DFT results

- Ga2AlNAs2 (Imm2), (010) surface, 7.7 Å film: DFT-PBE ionization potential 4.42 eV
- Ge₂PBr (Pmn2₁, #31), sheet, 2-layer-thick film: rev-vdW-DF2 ionization potential 5.67 eV
- ZrGeO4 (I41/a), (001) surface, 7.9 Å film: DFT-PBEsol ionization potential 7.53 eV
- ordered SnS₁.₅Se₀.₅ (Pmc2₁, #26), sheet, thickness 1 layer: PBE+D3(BJ) (remark: doubtful) ionization potential 6.21 eV
- tetragonal strontium titanate, (100) face, 11.1 Å thick: DFT-PBE ionization potential 6.18 eV; vs experiment: SrTiO3 (cubic perovskite, Pm-3m): ionisation energy = 7.5 eV ((001) face, photoelectron spectroscopy)
- rhombohedral molybdenum disulfide, sheet, 4-layer-thick film: DFT (r2SCAN) (remark: doubtful) ionization potential 5.47 eV; vs experiment: MoS2 (2H monolayer, P63/mmc): ionisation energy = 6.02 eV (monolayer, UPS)
- Zn₂CdS₂Se (I-4m2, #119), (100) face, 9.9 Å thick: DFT-PBEsol ionization potential 5.77 eV
- ordered AlP₀.₈As₀.₂ (I-4, #82), (100) face, 8.8 Å thick: hybrid DFT (HSE06) ionization potential 5.65 eV
- diaspore (HAlO₂) (Pnma, #62), (010) face, 7.1 Å thick: TPSS ionization potential 6.50 eV
- MoTe₄Br (P-1, #2), sheet, 2-layer-thick film: LAK ionization potential 5.04 eV
- AlGaInSb₃ (P3m1, #156), (11-20) face, 6.6 Å thick: PW91 ionization potential 4.74 eV
- wurtzite indium antimonide, (10-10) face, 15.9 Å thick: DFT-PBEsol ionization potential 4.52 eV; vs experiment: InSb (F-43m): ionisation energy = 4.8 eV (photoemission threshold)
- ordered Ga₀.₂Al₀.₈Sb (Imm2, #44), (010) face, 10.9 Å thick: DFT (r2SCAN) ionization potential 4.98 eV
- AgBaAs (P6₃/mmc, #194), (11-20) face, 11.4 Å thick: DFT-PBEsol ionization potential 3.55 eV
- ZnBeSTe (R3m, #160), (11-20) face, 3.9 Å thick: DFT-PBE ionization potential 5.97 eV
- AlN (aluminum nitride), (001) film, ca. 8 Å thick, outermost aluminum exchanged for indium: HSE06@PBE ionization potential 2.58 eV
- ordered Zr₀.₅Ti₀.₅O₂ (C2/m, #12), (100) face, 10.1 Å thick: DFT-PBEsol ionization potential 6.03 eV
- rutile tin dioxide (P4₂/mnm, #136), (001) face, 8.0 Å thick: DFT (r2SCAN) ionization potential 6.72 eV; vs experiment: SnO2 (P42/mnm): ionisation energy = 8.6 eV
- NaO₃Br (P2₁3, #198), (001) face, 13.3 Å thick: DFT-PBEsol ionization potential 6.83 eV
- 3R-copper indium oxide, (11-20) face, 6.6 Å thick: revPBE ionization potential 4.41 eV
- Ge₂BiSbTe₅ (Cm, #8), (010) face, 9.1 Å thick: DFT (LDA) ionization potential 4.87 eV
- Hg₂GeO₄ (Fddd, #70), sheet, 2-layer-thick film: PBE+D3 ionization potential 6.73 eV
- 1T-germanium diiodide, sheet, 3-layer-thick film: DFT-PBE ionization potential 5.76 eV
- InGaZnO4 (R3m), (11-20) surface, 6.6 Å film: r²SCAN+D3(BJ) ionization potential 6.51 eV